Simulation summary

| Formula | Space group | Case | experiment | Functional | Remark | Theoretical Eg [eV] |
|---|---|---|---|---|---|---|
| zinc-blende AlP | F-43m | - | band gap 2.45 eV (300 K) | PBE0 | - | 3.0 |
| scandium orthotantalate | No. 119 | - | - | PBE0 | - | 4.9 |
| Ca3AsSb | Pmm2 | -1% biaxial strain in the (001) plane | - | B3LYP | - | 1.7 |
| ordered Sn0.5Ge0.5Se | No. 31 | +1.6% biaxial strain in the (010) plane | - | rev-vdW-DF2 | - | 0.6 |
| PtV | No. 123 | - | - | DFT (PBEsol) | - | 0.0 |
| zinc-blende HgSe | F-43m | +2.4% biaxial strain in the (111) plane | unstrained HgSe (F-43m): band gap 0.0 eV (zero-gap material) | r2SCANh | doubtful: the step to a band edge, which was taken from another method's bands, may not hold here | 0.3 |
| SrMnO3 | C2221 | +1.5% biaxial strain in the (001) plane | SrMnO3 (4H hexagonal perovskite, P63/mmc): band gap 2.5 eV (film, UV-Vis transmission) | DFT (PBE) | not the ground state | 0.9 |
| 4H-carborundum | - | -0.75% biaxial strain in the (0001) plane | unstrained SiC (4H, P63mc): band gap 3.26 eV (below 5 K) | r2SCAN meta-GGA | - | 2.5 |
| niobium(IV) selenide | No. 194 | at 1 GPa | NbSe2 (2H, P63/mmc) at ambient pressure: band gap 0 eV (a metal, no gap) | DFT-LDA | - | 0.0 |
| ordered MgS0.5Se0.5 | No. 115 | - | - | AM05 | - | 2.9 |
| Ag2Al2SeS3 | C2 | +3% biaxial strain in the (001) plane | - | GLLB-SC | - | 3.2 |
| ordered Ta0.25Nb0.75P | No. 6 | +1% uniaxial strain along [001] | - | r2SCAN meta-GGA | - | 0.0 |
| GeSnC | P3m1 | - | - | r2SCAN+rVV10 | - | 0.0 |
| Ge3N2 | No. 160 | - | - | DFT-LDA | - | 0.0 |
| CaMg2As2 | P-3m1 | - | - | GW (G₀W₀@PBE) | - | 2.1 |
| ordered Al0.25In0.75Bi | No. 215 | - | - | DFT (PBE) | - | 0.0 |
| lanthanum copper oxyselenide | No. 129 | - | band gap 2.8 eV (ZrCuSiAs type) | GW (G₀W₀@PBE) | - | 2.5 |
| wurtzite lithium fluoride | - | +2% biaxial strain in the (0001) plane, other dimensions held | unstrained LiF (Fm-3m): band gap 13.6 eV (direct) | PBE0@PBE | - | 10.4 |
| gallium sesquitelluride | - | free-standing 2D crystal, on the lattice of In2Te3 | - | HSE06 hybrid DFT | - | 0.0 |
| ordered GeS0.25Se0.5Te0.25 | No. 6 | +4.5% uniaxial strain along [010] | - | HSE06@PBE | - | 0.8 |
| magnesium metasilicate | No. 12 | +2.25% uniaxial strain along [010], other dimensions held | unstrained MgSiO3 (enstatite, Pbca): band gap 8.8 eV (300 K, normal-incidence specular reflectance) | DFT (PBE) | - | 4.2 |
| ZrSiO4 | I-4m2 | - | ZrSiO4 (body-centred tetragonal, I41/amd): band gap 6.5 eV (approximate) | DFT (PBEsol) | - | 3.4 |
| Cd2ZnS2Se | No. 44 | -2.4% biaxial strain in the (010) plane, other dimensions held | - | HSE06@PBE | - | 1.8 |
| YInAl2N4 | P2/m | - | - | GW (G₀W₀@PBE) | - | 2.1 |
| ordered Cd0.5Zn0.5S0.5Se0.5 | No. 25 | at 1.5 GPa | Cd0.5Zn0.5S0.5Se0.5 (wurtzite, P63mc): band gap 2.45 eV (film, 300 K, optical transmission) | HSE06@PBE | - | 2.0 |
| GeSiO4 | C2 | +3% uniaxial strain along [001] | - | DFT (PBEsol) | - | 4.4 |
| ordered Mg0.25Cd0.5Zn0.25Se | No. 1 | - | - | r2SCAN meta-GGA | - | 1.6 |
| PbSnSSe | No. 25 | -2.25% biaxial strain in the (001) plane, other dimensions held | - | DFT (PBE) | - | 0.0 |
| GaY2BN4 | No. 156 | - | - | HSE06@PBE | - | 1.7 |
| silicon(IV) oxide | No. 180 | +1% biaxial strain in the (0001) plane | unstrained SiO2 (amorphous, fused silica): band gap 8.9 eV | PBE0@PBE | - | 8.2 |
| Mg2PBr | R3m | - | - | PBE0@PBE | - | 1.9 |
| GaAl2AsSb2 | No. 44 | at 1.5 GPa | - | HSE06@PBE | - | 1.2 |